DFT results

r2SCAN+SOC gives AgZn3 [I4/mmm] an atomic volume of 14.8 Å^3/atom.
WC gives WNi2Al [P63/mmc] a heat of formation of -0.19 eV/atom.
LDA predicts that ScPt5Si [P4/mmm] has a heat of formation of -0.98 eV/atom.
PBEsol gives BaB2ZrS3O3 [P1] a lowest zone-center optical phonon frequency (negative if imaginary) of 85.50 cm^-1, an average electronic part of the relative permittivity of 5.105 and a n∞ (orientational average) of 2.259.
r2SCAN predicts that HfTaF6 [Fm-3m] (remark: doubtful: a missing or small moment may come from starting with too little spin, or none) has a density of 5.579 g/cm3, a mean nearest-neighbour (NN) spacing of 2.052 Å, a unit-cell edge length a of 8.261 Å and an average of the 6 shortest interatomic distances from the Ta site of 2.083 Å.
HSE06 gives SrAg2Te2 [P-3m1] an atomic volume of 29.6 Å^3/atom.
PBEsol gives A15 Mo3Ir ([111] axis strained uniaxially by +1%) an average DOS within approximately ±0.2 eV of the Fermi level of 1.113 states/eV per atom, a strain energy Es of 1.255 meV atom⁻¹ and a σ_uniaxial (tensile > 0) of 2.576 GPa.
SevenNet-l3i5 (machine-learned potential) predicts that La2ZnO2 [I4/mmm] has an atomic volume of 23.1 Å^3/atom.
r2SCAN+D3(BJ)-ATM predicts that Zn2CdTe3 [Cmc21] has a static dielectric constant ε0 of 10.2.
r2SCAN gives Hf2VMo2 [R-3m] (remark: without LO-TO splitting) a highest Γ-point phonon frequency of 217 cm^-1.
PBEsol+D3 gives Al2Cl2I3Br [P1] a theoretical electronic band gap of 2.83 eV.
PET-MAD-S 1.6 (machine-learned potential) gives MgCd2HgS4 [Pm] ([001] axis strained uniaxially by -2.4%) an atomic volume of 24.7 Å^3/atom.
HSE06 predicts that Ba2AlTaO6 [Fm-3m] (remark: without LO-TO splitting) has a highest Γ-point phonon frequency of 798 cm^-1.
PET-OMAD-S (machine-learned potential) gives MgCd2PbSSe3 [Pm] a heat of formation of -0.65 eV/atom.
v2-sregTM predicts that wurtzite zinc sulfide has a theoretical minimum direct band gap of 2.462 eV. Experiment gives it a band gap of 3.91 eV (2H, 2 K, gap at Gamma).
PBEsol gives Ba2CdO3 [Immm] an electron effective mass m* of 0.35 m_0.
HSE06 predicts that BaAg2SiSe4 [I-42m] has an atomic volume of 26.5 Å^3/atom.
HSE06 predicts that zircon-type ScVO4 [I41/amd] has a theoretical minimum direct band gap of 4.135 eV. In the lab, it shows an optical gap of 3.49 eV (77 K, lowest band of the luminescence excitation spectrum).
PET-OMAD-S (machine-learned potential) predicts that Sr2IrH5 [I4mm] has a K0 of 44 GPa.
HSE06 gives Sc2Co4BCSi2 [Amm2] (remark: without LO-TO splitting) a highest Γ-point phonon frequency of 548 cm^-1.
r2SCAN gives Ga2AlAs3 [P3m1] (+3.6% biaxial strain in the (0001) plane, other dimensions held) a lowest zone-center optical phonon frequency (negative if imaginary) of 40.88 cm^-1.
MACE-MPA-0 (machine-learned potential) gives In4NAs3 [P3m1] (remark: without LO-TO splitting) a highest Γ-point phonon frequency of 502 cm^-1.
rSCAN predicts that AlB2N3 [P3m1] (at 3 GPa) has a theoretical electronic band gap of 3.65 eV.
PBEsol+DMFT predicts that NbO [Pm-3m] (-1% uniaxial strain along [111]) has a theoretical electronic band gap of 0.00 eV. Experimentally, unstrained NbO (Pm-3m) has a band gap of 0 eV (a metal, no gap).
r2SCAN gives In8Bi3P5 [I-4m2] (remark: metallic, and in good metals electrons carry most of the heat; the lattice part leaves out scattering by electrons, so may be too high) a lattice thermal conductivity perpendicular to the c axis at 300 K of 5.207 W m-1 K-1 and a lattice contribution to the c-axis thermal conductivity at 300 K of 4.793 W m-1 K-1.
PBEsol gives Ga4PN2Sb [P-4m2] an atomic volume of 17.1 Å^3/atom.
r2SCAN gives TiNbCN [I-4m2] a unit-cell edge length a of 4.367 Å, a cell parameter along the c axis of 8.734 Å, a density of 6.652 g/cm3 and a mean nearest-neighbour (NN) spacing of 2.151 Å.
r2SCAN gives InAl4P4As [R3m] ([1-100] axis strained uniaxially by +1%) an atomic volume of 22.1 Å^3/atom.
mBEEF predicts that LaCo2Si2 [Fmmm] has an average DOS within approximately ±0.4 eV of the Fermi level of 0.621 states/eV per atom.
LDA gives InGaTe5 [I-4] a harmonic average of the effective mass of holes over crystal directions of 0.258 m_0, a Hill-averaged shear modulus GH of 19.41 GPa, an aggregate Young's modulus Y (VRH) of 46.37 GPa, a highest zone-center phonon frequency of the computed cell of 215.3 cm^-1, a Poisson's ratio (Hill) of 0.195 and a polycrystalline longitudinal sound velocity of 2.824 km s⁻¹.
TM predicts that NbMo2 [Cmcm] (at 2 GPa) has a theoretical electronic band gap of 0.00 eV.
AM05 predicts that CsNaS [P-6m2] has a harmonic average of the effective mass of holes over crystal directions of 0.823 m_0.